PET-OMAD-S (machine-learned potential) run on NiAs-type PtSn (P63/mmc) (remark: without LO-TO splitting) finished: maximum zone-center phonon frequency (no LO-TO splitting) = 187 cm-1
PET-OMat-S (machine-learned potential) run on YGaN2 (P3m1) (remark: without LO-TO splitting) finished: maximum zone-center phonon frequency (no LO-TO splitting) = 602 cm-1
LDA run on HfWN2 (P-6m2, No. 187) (remark: without LO-TO splitting) finished: maximum zone-center phonon frequency (no LO-TO splitting) = 606 cm-1
PET-OMAD-S (machine-learned potential) run on B2 ruthenium monosilicide, +1.5% uniaxial strain along [110], other dimensions held (remark: without LO-TO splitting) finished: maximum zone-center phonon frequency (no LO-TO splitting) = 247 cm-1
PBEsol run on Ir2CS (P63/mmc) (remark: without LO-TO splitting) finished: maximum zone-center phonon frequency (no LO-TO splitting) = 380 cm-1
PBEsol run on AlCo2Ag (P4/mmm, No. 123) (remark: without LO-TO splitting) finished: maximum zone-center phonon frequency (no LO-TO splitting) = 305 cm-1
PBEsol run on L1₁-ordered PtCu (remark: without LO-TO splitting) finished: maximum zone-center phonon frequency (no LO-TO splitting) = 247 cm-1
PBEsol run on rock-salt calcium sulfide (Fm-3m, No. 225), +0.8% biaxial strain in the (111) plane (remark: without LO-TO splitting) finished: maximum zone-center phonon frequency (no LO-TO splitting) = 227 cm-1 [experiment: unstrained CaS (Fm-3m): highest zone-centre phonon = 229 cm⁻¹ (single crystal, infrared reflection)]